First-principles data

Formula  Symmetry  System  Functional  Remark  E<sub>f</sub> [eV per atom]  lab value
Ti<sub>4</sub>NiGaN<sub>2</sub>  P-6m2, #187  -  DFT (LDA)  doubtful: it includes the strain energy of another functional's geometry  -1.3  -
CaTiIrAl  P4/nmm, #129  -  hybrid DFT (HSE06)  doubtful: it includes the strain energy of another functional's geometry  -0.4  -
K2MnI6  Fm-3m  -  SevenNet-l3i5 (machine-learned potential)  -  -0.9  -
Mo<sub>4</sub>N<sub>3</sub>  C2/m, #12  -  DFT (r2SCAN)  -  -0.4  -
YCo2Ge2  I4/mmm  -  DFT (PBEsol)  -  -0.7  -
CaPt<sub>2</sub>ZnGa  P4/nmm, #129  -  hybrid DFT (HSE06)  -  -0.9  -
BaZrO<sub>3</sub> (barium zirconate)  I4/mcm, #140  -  DFT (PBEsol)  -  -3.4  BaZrO3 (cubic perovskite, Pm-3m): formation enthalpy = -1779 kJ/mol (powder, 298.15 K, bomb calorimetry)
K<sub>2</sub>AgRhCl<sub>6</sub>  Fm-3m, #225  -  PET-OMAD-S (machine-learned potential)  -  -1.2  -
F6 Rb2 U1  P-62m  -  DFT (r2SCAN)  -  -3.6  -
Zr4LiC2Bi  P-6m2  -  DFT (r2SCAN)  -  -0.6  -
Li<sub>7</sub>Au<sub>2</sub>  P-31m, #162  -  DFT (LDA)  -  -0.3  -
Pb<sub>2</sub>SnS<sub>3</sub>  Immm, #71  optimized from an Immm cell  DFT (PBEsol)  -  -0.5  -
Fe2As2TeSe  P-1  -  DFT (r2SCAN)  -  -0.2  -
BaSe<sub>2</sub>O  P-42<sub>1</sub>m, #113  -  hybrid DFT (HSE06)  -  -1.1  -
Y<sub>4</sub>CoCuS<sub>2</sub>  Amm2, #38  -  WC  -  -1.2  -
Mn<sub>3</sub>Pt<sub>12</sub>Cu  P4/mmm, #123  -  DFT (PBEsol)  -  -0.3  -